Calculated properties

We ran evGW0 from r²SCAN on cubic spinel Zn2GeO4 in Fd-3m, cubic and found that its lowest direct quasiparticle bandgap at the evGW₀ level is 4.36 eV. In the lab, Zn2GeO4 (R-3) shows a band gap of 4.4 eV (powder, diffuse reflectance).

When Mg5Rb5CsBr2Cl14 in I4mm, tetragonal is calculated with evGW0 from r²SCAN, the lowest direct quasiparticle bandgap at the evGW₀ level is 7.88 eV.

We ran evGW0 from r²SCAN on Ni2W(CN)8 in I4/mcm and found that its lowest direct quasiparticle bandgap at the evGW₀ level is 3.16 eV.

We ran evGW0 from r²SCAN on the strontium zirconium tungsten nitride SrZrW2N6 in C2/c, monoclinic and found that its lowest direct quasiparticle bandgap at the evGW₀ level is 3.27 eV.

We ran evGW0 from r²SCAN on AlS in P63/mmc and found that its lowest direct quasiparticle bandgap at the evGW₀ level is 3.91 eV.

We ran evGW0 from r²SCAN on GeSi7 in P-43m, cubic and found that its lowest direct quasiparticle bandgap at the evGW₀ level is 1.17 eV.

We ran evGW0 from r²SCAN on K2PtCl6-type ZrRb2Cl6 and found that its lowest direct quasiparticle bandgap at the evGW₀ level is 6.88 eV.

When AlN in F-43m is calculated with evGW0 from r²SCAN, the lowest direct quasiparticle bandgap at the evGW₀ level is 6.49 eV. Measurements on AlN (F-43m) find a smallest direct gap of 5.93 eV (film, spectroscopic ellipsometry).

When Sc4Hf3S12 in C2/m is calculated with evGW0 from r²SCAN, the lowest direct quasiparticle bandgap at the evGW₀ level is 3.21 eV.

We ran evGW0 from r²SCAN on Li4GeSiO6 in Pmn21 and found that its lowest direct quasiparticle bandgap at the evGW₀ level is 8.51 eV.

We ran evGW0 from r²SCAN on ZrTe2O8 in P2, monoclinic and found that its lowest direct quasiparticle bandgap at the evGW₀ level is 5.30 eV.

We ran evGW0 from r²SCAN on TiGeF6 in P1 and found that its lowest direct quasiparticle bandgap at the evGW₀ level is 7.91 eV.